First-principles data

GaSbSe (space group Pnma) by hybrid DFT (HSE06) => calculated band-gap energy 1.38 eV
Cs2Nd2(SeO3)(TeO3)I4 (space group Pm, #6) by hybrid DFT (HSE06) (remark: 4f levels left out) => calculated band-gap energy 4.40 eV
SrTa2O6 (space group P-31m, #162) by hybrid DFT (HSE06) => calculated band-gap energy 6.06 eV [lab value: SrTa2O6 (phase not stated): band gap 4.4 eV (powder)]
Ca3La7Ce3N13 (space group R3, #146) by hybrid DFT (HSE06) => calculated band-gap energy 1.78 eV
Ti3Co2Cu2Sb4 (space group P-4m2, #115) by hybrid DFT (HSE06) => calculated band-gap energy 0.53 eV
chalcopyrite CuGaTe2 by HSE06+D3 => calculated band-gap energy 1.57 eV [lab value: band gap 1.23 eV (chalcopyrite)]
InGa25N4 (space group R-3m, #166) by hybrid DFT (HSE06) => calculated band-gap energy 0.00 eV
Th3N4 (space group I-43d, #220) by G0W0 with spin-orbit coupling => calculated band-gap energy 2.33 eV [lab value: Th3N4 (R-3m): band gap 1.7 eV]
Ca4SbBr5 (space group C2/m, #12) by hybrid DFT (HSE06) => calculated band-gap energy 2.01 eV
PdPtP4 (space group P21/c, #14) by hybrid DFT (HSE06) => calculated band-gap energy 0.71 eV
Si15As11 (space group P2/m, #10) by hybrid DFT (HSE06) => calculated band-gap energy 1.53 eV
Na2CaTi3W3FeCo5As9 (space group Cm) by DFT (r2SCAN) => calculated band-gap energy 0.64 eV
Tl2ZnSiSe4 (space group I-42m) by hybrid DFT (HSE06) => calculated band-gap energy 1.08 eV
K8Hf4(O2)F22 (space group P-1) by r2SCAN+rVV10 => calculated band-gap energy 4.39 eV
SrHfV2WO11 (space group Cc) by DFT (r2SCAN) => calculated band-gap energy 3.23 eV
HfB2O5 (space group P1) by DFT (r2SCAN) => calculated band-gap energy 5.12 eV
CaCdSeS (space group R3m) by HSE06+D3 => calculated band-gap energy 3.02 eV
B5PS (space group P63mc, #186) by hybrid DFT (HSE06) => calculated band-gap energy 2.45 eV
Ti6Sb2N (space group P-3m1, #164) by DFT (r2SCAN) => calculated band-gap energy 0.00 eV
Sr2YbNb4O8Te (space group P21/m, #11) by DFT (PBEsol) => calculated band-gap energy 0.37 eV
TlCu2SbS4 (space group Ama2, #40) by DD-r2SCANH with spin-orbit coupling => calculated band-gap energy 1.87 eV
Ag2Zn2ThSiO4(AsO4)2 (space group C2/c) by DFT (r2SCAN) => calculated band-gap energy 1.85 eV
CH2B3N3 (space group Pmm2, #25) by DD-RSH-CAM => calculated band-gap energy 7.11 eV
TaVP4 (space group Cm, #8) by DFT (r2SCAN) => calculated band-gap energy 0.00 eV
NaMoO2 (space group P-1, #2) by hybrid DFT (HSE06) => calculated band-gap energy 1.84 eV
MnAlAsO6 (space group P312, #149) by r2SCAN+U => calculated band-gap energy 2.44 eV
GaN (space group R3m) by hybrid DFT (HSE06) => calculated band-gap energy 3.13 eV [lab value: GaN (P63mc): band gap 3.44 eV (direct)]
LiBiCl4 (space group I41/a) by an optimally tuned hybrid with spin-orbit coupling => calculated band-gap energy 4.66 eV
LuYO2S (space group P3m1, #156) by hybrid DFT (HSE06) => calculated band-gap energy 4.20 eV
MoO3 (space group Pna21, #33) by r2SCAN+U => calculated band-gap energy 2.25 eV [lab value: MoO3 (α, orthorhombic): band gap 3.0 eV (bulk, approximate value)]
AgNbS2 (space group P63/mmc, #194) by r2SCAN+rVV10 => calculated band-gap energy 0.00 eV
Rb2SnBr2F2 (space group Pnma, #62) by DD-r2SCANH with spin-orbit coupling => calculated band-gap energy 6.04 eV